First-principles data

Task: estimate the PBE result for neutral antisite Cu on the Au sublattice in hexagonal Sn2CuAu (space group P-6m2) (32-atom simulation cell, with respect to the elemental phases) (remark: doubtful: it includes the strain energy of another functional's geometry).
Answer: defect formation energy 0.12 eV

Q: What does r2SCAN give for a two-dimensional structure of 6R-tantalum diselenide (space group R3m) (thickness of 4 layers) (remark: doubtful)?
A: The work function is 5.52 eV.
In the lab, TaSe2 (P63/mmc) shows a work function of 5.5 eV (film, 4 layers, in-situ ultraviolet photoemission).

Task: estimate the PBE result for a neutral Zr vacancy (site 1 of 2) in Zr4Co4BiSb3 (space group P-43m) (24-atom cell).
Answer: mean outward shift of the defect site's first shell of neighbours 0.013 Å and largest shift of a host atom 0.082 Å

Q: What does PBE give for HfZr2TiO8 (space group C222)?
A: The calculated widest gap near the Fermi level is 2.988 eV and the calculated gap between filled and empty levels is 2.988 eV.

Q: What does optB88-vdW give for a two-dimensional structure of monoclinic HfWSe4 (space group Cm) (thickness of 2 layers)?
A: The cleavage energy is 0.42 J/m².

Q: What does PBE give for the (110) surface of BaSrPt2Sb6 (space group Amm2) (5.3 Å film)?
A: The ionization potential is 3.56 eV.

Task: estimate the r2SCAN+D3(BJ) result for Cl incorporated on the Se sublattice (site 2 of 3) in trigonal ordered In0.5Ga0.5Se0.75Te0.25 (space group P3m1) (8.33% Cl-doped).
Answer: lattice constant a 3.974 Å, lattice constant c 16.70 Å, mean distance from the doped site to its 3 nearest neighbours 2.703 Å and change in volume per atom -0.007 %

Task: estimate the PBEsol result for trigonal InAl5Ag6O12 (space group P-31m).
Answer: calculated band gap 1.34 eV